Simulation summary

When BiTaC$_{2}$ (space group P3m1) is calculated with LDA, the mean density of states in a window of roughly ±0.4 eV centred on E$_{F}$ is 0.344 states/eV per atom. We ran PET-OMat-S+D3(BJ) (machine-learned potential) on TlGaSeTe (space group P$\bar{6}$m2) and found that its average volume per atom is 30 Å^3/atom. When BaFe$_{2}$Ge$_{2}$O$_{8}$ (space group P$\bar{3}$c1) is calculated with r²SCAN, the maximum local spin moment is 4.040 μ_B. When B$_{6}$N$_{5}$P (space group Cm) is calculated with PBE+D3(BJ), the mean density of states in a window of roughly ±0.4 eV centred on E$_{F}$ is 0.110 states/eV per atom. We ran HSE06 on SbBN2 (space group P-3m1) and found that its theoretical E$_{g}$ is 2.4 eV. We ran TPSS on Fe$_{3}$Co$_{5}$ (space group Pmm2) and found that its mean density of states in a window of roughly ±0.2 eV centred on E$_{F}$ is 0.764 states/eV per atom, its electron spin polarization in an energy window around E$_{F}$ is -57.78 % and its maximum local spin moment is 2.615 μ_B. When AuAgZn$_{6}$ (space group R$\bar{3}$m) (at 7.5 GPa) is calculated with PBE, the a-axis lattice constant is 4.344 Å, the unit cell dimension c is 21.35 Å, the density is 9.954 g/cm³, the average nearest-neighbor distance is 2.649 Å, the min. Zn–1NN distance is 2.638 Å and the distance from zinc to the furthest atom in its first coordination sphere is 3.097 Å. When L10 MnGa is calculated with r²SCAN, the mean density of states in a window of roughly ±0.2 eV centred on E$_{F}$ is 0.476 states/eV per atom, the avg. Fermi velocity v$_{F}$ is 5.513 10⁵ m/s, the electron spin polarization in an energy window around E$_{F}$ is -22.69 % and the maximum local spin moment is 3.039 μ_B. When hexagonal Na3Sb (space group P63/mmc) is calculated with PET-OMAD-S (machine-learned potential), the elastic stiffness coefficient c$_{44}$ is 8.94 GPa, the isotropic Poisson ratio (VRH) is 0.231, the polycrystalline longitudinal sound velocity is 3.651 km s⁻¹, the transverse wave speed c$_{T}$ in a polycrystalline solid is 2.159 km s⁻¹ and the Debye temperature from elastic wave velocities is 232.0 K. When inverse Heusler Mn$_{2}$CoGe (space group F$\bar{4}$3m) is calculated with MACE-MPA-0 (machine-learned potential), the average volume per atom is 12 Å^3/atom. When Mn3NiN (space group P4/mmm) (-1% uniaxial strain along [110]) is calculated with PBE, the mean density of states in a window of roughly ±0.2 eV centred on E$_{F}$ is 0.858 states/eV per atom, the electron spin polarization in an energy window around E$_{F}$ is 54.60 % and the maximum local spin moment is 3.398 μ_B. We ran LDA on a sheet of MoSe2 (+2.4% uniaxial strain in its plane, at right angles to a shortest lattice vector) (remark: without LO-TO splitting) and found that its highest phonon wavenumber at q = 0 (without LO–TO splitting) is 356 cm^-1. When cubic PbTiO$_{3}$ (space group Pm$\bar{3}$m) (started as Pmmm) is calculated with HSE06, the theoretical minimum direct band gap is 2.778 eV. When LiHNb$_{2}$O$_{6}$ (space group R3) is calculated with PBE (remark: doubtful: the k-points may have missed a band edge, or a crossing of bands), the average electron effective mass is 1.79 m0. When ordered Hf$_{0.5}$Zr$_{0.5}$N (space group P3m1) (at 6 GPa) is calculated with PBEsol, the ΔV/V is -2.065 %. We ran PBE on ordered Hf$_{0.5}$Zr$_{0.5}$O$_{2}$ (space group I4$_{1}$/a) (remark: doubtful: it includes the strain energy of another functional's geometry) and found that its energy relative to the Pmmn phase is -0.33 meV/atom. We ran PBEsol on RuCuAl (space group I4mm) and found that its average volume per atom is 13 Å^3/atom. We ran WC on Au2AgIn (space group P-6m2) and found that its mean density of states in a window of roughly ±0.2 eV centred on E$_{F}$ is 0.286 states/eV per atom and its avg. Fermi velocity v$_{F}$ is 10.38 10⁵ m/s. We ran GW (G0W0@PBEsol) on AlGaO$_{3}$ (space group R3c) (+3.6% biaxial strain in the (0001) plane) and found that its theoretical E$_{g}$ is 5.5 eV. As measured, AlGaO3 (alloy, R-3c) has a band gap of 6.45 eV (film, XPS energy-loss onset). We ran PBE+D3(BJ) on BiSbSe$_{2}$ (space group P3m1) and found that its average volume per atom is 28 Å^3/atom. When TmYAg$_{2}$ (space group Fm$\bar{3}$m) (-1.5% biaxial strain in the (111) plane) is calculated with PBE, the a-axis lattice constant is 7.250 Å, the density is 8.259 g/cm³, the average nearest-neighbor distance is 3.120 Å, the min. Y–1NN distance is 3.121 Å, the distance from yttrium to the furthest atom in its first coordination sphere is 3.193 Å and the lattice strain perpendicular to the (111) planes is 1.144 %. When ordered Si$_{0.5}$Sn$_{0.5}$ (space group P3m1) is calculated with SCAN, the mean density of states in a window of roughly ±0.2 eV centred on E$_{F}$ is 0.158 states/eV per atom. We ran r²SCAN on TiWO$_{5}$ (space group Pmn2$_{1}$) (-2.4% biaxial strain in the (001) plane) and found that its E$_{strained}$ − E$_{unstrained}$ is 15.38 meV/atom and its average in-plane stress (tensile positive) is -7.826 GPa. We ran PET-OMAD-S+D3(BJ) (machine-learned potential) on hexagonal CdSe (+3% uniaxial strain along [0001], other dimensions held) (remark: without LO-TO splitting) and found that its highest phonon wavenumber at q = 0 (without LO–TO splitting) is 181 cm^-1.